Computed values

When FeO$_{6}$ScTi$_{2}$ (space group R3) is calculated with SevenNet-0 (machine-learned potential), the cell volume per atom is 11 A^3/atom.

We ran DFT-r2SCAN on Fe$_{3}$O$_{4}$ (space group Cmcm) (at a pressure of 10 GPa) (remark: not the ground state) and found that its cell volume per atom is 9 A^3/atom. In the lab, Fe3O4 (Fd-3m) at ambient pressure shows a volume of 10.53 Å³/atom (10 K, diffraction).

We ran BEEF-vdW on BeCu$_{4}$Ge$_{2}$Se$_{6}$Te$_{2}$Zn (space group Pm) and found that its cell volume per atom is 24 A^3/atom.

When LaSb (space group P6$_{3}$/mmc) is calculated with BLYP, the cell volume per atom is 38 A^3/atom. When LaSb (Fm-3m) is measured, the volume is 33.93 Å³/atom (diffraction).

When MgO$_{7}$Si$_{2}$Ti (space group C2) is calculated with DFT-PBEsol, the cell volume per atom is 11 A^3/atom.

When Mg4CdZnS6 (space group P2/m) (at 8 GPa) is calculated with SevenNet-l3i5 (machine-learned potential), the cell volume per atom is 17 A^3/atom.

When B2Al5As4Bi3 (space group R3m) is calculated with PET-OMAD-S (machine-learned potential), the cell volume per atom is 23 A^3/atom.

When CGe$_{4}$SiSn$_{4}$ (space group P1) is calculated with DFT-PBEsol, the cell volume per atom is 24 A^3/atom.

We ran r2SCAN-L on BrMgO$_{6}$Tl (space group P$\bar{3}$1m) and found that its cell volume per atom is 13 A^3/atom.

When Sn4S4SeTe3 (space group P3m1) is calculated with r2SCAN+D3(BJ), the cell volume per atom is 27 A^3/atom.

When CdLiYb (space group P$\bar{6}$m2) is calculated with DFT-PBEsol, the cell volume per atom is 24 A^3/atom.

We ran DFT-PBEsol on Co$_{2}$Ni$_{2}$SnU (space group Imm2) and found that its cell volume per atom is 14 A^3/atom.

When Ag$_{6}$Ni (space group R$\bar{3}$m) is calculated with EAM (force field), the cell volume per atom is 17 A^3/atom.

When CoGeNiSi (space group Pm) (biaxial ε$_{∥}$ = +0.5%, (001) plane) is calculated with DFT-PBEsol, the cell volume per atom is 12 A^3/atom.

We ran DFT-PBEsol on In$_{2}$LiZn (space group R$\bar{3}$m) and found that its cell volume per atom is 20 A^3/atom.

When In3AlP4 (space group R-3m) (+3% uniaxial strain along [0001]) is calculated with PET-OMat-S (machine-learned potential), the cell volume per atom is 20 A^3/atom.

When Cd$_{2}$Pb$_{2}$Se$_{5}$Sn (space group P$\bar{1}$) (at a pressure of 2 GPa) is calculated with PET-MAD-S 1.6 (machine-learned potential), the cell volume per atom is 26 A^3/atom.

When CdHg$_{2}$S$_{5}$Zn$_{2}$ (space group R3m) (at a pressure of 2 GPa) is calculated with Stillinger-Weber (force field), the cell volume per atom is 22 A^3/atom.

We ran PET-MAD-S 1.6 (machine-learned potential) on Pt4Cu3 (space group R3) (-0.5% uniaxial strain along [1-100]) and found that its cell volume per atom is 14 A^3/atom.

We ran PET-OMat-S (machine-learned potential) on Ge (space group P43212) (-1.5% biaxial strain in the (100) plane) and found that its cell volume per atom is 21 A^3/atom. Experiment gives unstrained Ge (P43212) a volume of 20.45 Å³/atom (diffraction).

When Li$_{2}$SeTa$_{2}$Te$_{3}$ (space group P3m1) (at a pressure of 4 GPa) is calculated with DFT (LDA), the cell volume per atom is 19 A^3/atom.

When CoF$_{6}$Tl (space group R$\bar{3}$) is calculated with PET-OMat-S (machine-learned potential), the cell volume per atom is 14 A^3/atom.

We ran SevenNet-l3i5 (machine-learned potential) on Ti$_{7}$W$_{6}$ (space group R$\bar{3}$m) and found that its cell volume per atom is 17 A^3/atom.

We ran r2SCAN+D3(BJ) on C$_{10}$H$_{6}$Cl$_{2}$AuI$_{4}$N$_{2}$ (space group P$\bar{1}$) and found that its cell volume per atom is 18 A^3/atom.